Calculated properties

DFT (r2SCAN) gives Cr6AlGaN2 in Fm-3m a volume of 10.9 Å³/atom. In the lab, SrPt2 (Fd-3m) shows a band gap of 0 eV (C15, a metal, no gap). LDA (VWN) predicts that C15 SrPt2 has a computed band gap of 0.00 eV. MACE-MPA-0 (machine-learned potential) predicts that AgCu5 in Pmmm has a shear modulus (Hill average) of 37.77 GPa, a Young's modulus (Hill average) of 102.4 GPa, a Poisson's ratio (Hill average) of 0.356, a longitudinal speed of sound in a polycrystal of 4.329 km/s, a transverse speed of sound in a polycrystal of 2.048 km/s and an elastic Debye temperature of 291.2 K. optB88-vdW predicts that La2Fe2Al2C in C2/m, monoclinic (-0.8% biaxial strain in the (001) plane) has a density of states within about 0.2 eV of the Fermi level of 0.682 states/eV per atom. Experimentally, Mg2GeO4 (spinel, Fd-3m) has an optical gap of 5.1 eV (film, spectroscopic ellipsometry). r2SCAN-L predicts that Mg2GeO4 in Fd-3m, cubic (+3.6% uniaxial strain along [001], other dimensions held) has a computed smallest direct gap of 3.304 eV. hybrid DFT (HSE06) gives Ni3O8 in R-3, rhombohedral (remark: not the ground state) a volume of 9.7 Å³/atom. PET-OMat-S (machine-learned potential) predicts that Hf2MnFeRu4 in I4/mmm (on the lattice of Ta2MnFeRu4) (remark: without LO-TO splitting) has a highest zone-center phonon frequency of 251 cm-1. r2SCAN+D3(BJ)-ATM predicts that ordered Sr0.75Ca0.25O in Cmmm, orthorhombic (remark: doubtful) has a mean electron effective mass of 0.54 m_e. r2SCAN+D3(BJ) predicts that ordered Na0.5Li0.5AlTe2 in I-4, tetragonal has a hole mass (harmonic mean over directions) of 0.528 m_e. r2SCAN+D3(BJ)-ATM gives K5LiO2Po in P4/mmm a lowest optical phonon at the zone centre (negative if imaginary) of 69.54 cm⁻¹, a mean electronic relative permittivity of 3.327 and a long-wavelength refractive index (mean over directions) of 1.824. G0W0+BSE gives tetragonal SrZrO3 a binding energy of the lowest direct exciton of 0.565 eV and a refractive index at 589 nm with excitons of 2.153. BEEF-vdW gives Li4CuNCl2 in Immm, orthorhombic a mean electron effective mass of 0.44 m_e. CAM-B3LYP predicts that chalcopyrite CuBSe2 (-1.5% uniaxial strain along [001]) has a computed smallest direct gap of 5.195 eV. DFT (r2SCAN) gives MgPt5 in Cmmm, orthorhombic (+1.5% uniaxial strain along [100], other dimensions held) (remark: without LO-TO splitting) a highest zone-center phonon frequency of 281 cm-1. Measurements on ZnO (F-43m) find a band gap of 3.27 eV (zinc blende). hybrid DFT (HSE06) predicts that ZnO in F-43m, cubic has a computed band gap of 2.38 eV. In experiments on PbSe (phase not stated), the band gap is 0.27 eV (bulk). DFT-PBEsol predicts that PbSe in R-3m, rhombohedral has a computed band gap of 0.17 eV. In experiments on BP (F-43m), the smallest direct gap is 4.25 eV (film, photo- and electroreflectance). DFT (LDA) predicts that wurtzite BP (-2.4% uniaxial strain along [0001]) has a computed smallest direct gap of 2.580 eV. DFT-PBEsol gives AgAcPH in P4/nmm, tetragonal a density of states within about 0.2 eV of the Fermi level of 0.029 states/eV per atom, a shear modulus (Hill average) of 42.06 GPa, a Young's modulus (Hill average) of 106.8 GPa, an elastic constant C11 of 171.0 GPa, an elastic constant C12 of 52.37 GPa and an elastic constant C13 of 64.57 GPa. r2SCAN+D3(BJ) gives AgGaSeTe in Cc, monoclinic (at 1.5 GPa) a computed smallest direct gap of 0.835 eV. PBEsol+DMFT predicts that Sc2Co2MnCuGe4 in C222, orthorhombic has a largest lasting moment of a d shell in the paramagnet of 2.573 μB and a largest instantaneous moment of a d shell of 2.983 μB. DFT-PBEsol predicts that NbMo2 in Cmcm (at 6 GPa) has a volume of 15.6 Å³/atom. r2SCAN+D3(BJ) predicts that SbPO4 in Cmcm, orthorhombic has a lowest optical phonon at the zone centre (negative if imaginary) of -41.20 cm⁻¹, a mean electronic relative permittivity of 3.739 and a long-wavelength refractive index (mean over directions) of 1.934. GW (G0W0@PBEsol) predicts that VP2 in P6/mmm, hexagonal has a density of states within about 0.2 eV of the Fermi level of 0.805 states/eV per atom and a mean Fermi velocity of 4.736 10⁵ m/s. MACE-MPA-0 (machine-learned potential) predicts that ZrTaGaC in P-3m1, trigonal has a lowest optical phonon at the zone centre (negative if imaginary) of 63.15 cm⁻¹. MACE-MPA-0+D3(BJ) (machine-learned potential) predicts that LiYS2 in R-3m, rhombohedral has a volume of 19.4 Å³/atom. DFT (r2SCAN) gives Fe3SnAl2 in P4/mmm, tetragonal (remark: doubtful: it relaxed to a cell whose proportions differ from the given one's by over 8%) a net magnetic moment of 1.11 μB/atom. DFT-PBEsol predicts that Cs2Ag2SiC3 in Pmm2, orthorhombic has a mean electronic relative permittivity of 4.176 and a long-wavelength refractive index (mean over directions) of 2.044. DFT (r2SCAN) gives AuGeSb in P213 (on the lattice of AuSnSb) a density of states within about 0.4 eV of the Fermi level of 0.440 states/eV per atom. In the lab, MgMoN2 (P63/mmc) shows a volume of 9.68 Å³/atom (298 K, diffraction). PET-OMAD-S (machine-learned potential) predicts that MgMoN2 in P63/mmc has a volume of 9.6 Å³/atom. In experiments on Al2O3 (R-3c), the volume is 8.47 Å³/atom (diffraction). DFT-PBEsol predicts that Al2O3 in R3m, rhombohedral has a volume of 9.1 Å³/atom. SG4 gives BaMg4GeSi2 in P4/mmm, tetragonal a density of states within about 0.2 eV of the Fermi level of 0.201 states/eV per atom. DFT (r2SCAN) gives AgY2ScC in P4/mmm, tetragonal (on the lattice of MgY2ScC) a computed band gap of 0.00 eV.